compound, space group, case, theory, volume [Å³/atom], experiment
Pb3PtNi, "Pmma, orthorhombic", NSP calculation, DFT-r2SCAN, 22.9, -
SnAg2Se2S, "Cmc21, orthorhombic", -, r2SCAN+rVV10, 26.0, -
AlCa2LiSi2, "Pmc21, orthorhombic", -, DFT-r2SCAN, 20.8, -
Li3CuMo2O8, R3, -, r2SCAN+U, 13.6, -
La3LiSiS7, "P63, hexagonal", -, DFT-HSE06, 22.3, -
Na2La2Th5, P-3m1, -, r2SCAN+rVV10, 33.1, -
Mo2Nb2N3, "I4/mmm, tetragonal", -, DFT-r2SCAN, 11.4, -
InNiSb, "F-43m, cubic", -, DFT-r2SCAN, 20.1, -
Ga7NbSb8, "F-43m, cubic", -, DFT-r2SCAN, 29.5, -
ThSi (thorium monosilicide), "Cmcm, orthorhombic", -, r2SCAN+rVV10, 24.2, ThSi (Pnma): volume = 24.08 Å³/atom (diffraction)
Ga2ZnSiN4, "Pmn21, orthorhombic", -, DFT-HSE06, 10.8, -
Nb2CaO4, "Pbcn, orthorhombic", -, DFT-r2SCAN, 12.6, Nb2CaO4 (Pbcm): volume = 12.55 Å³/atom (diffraction)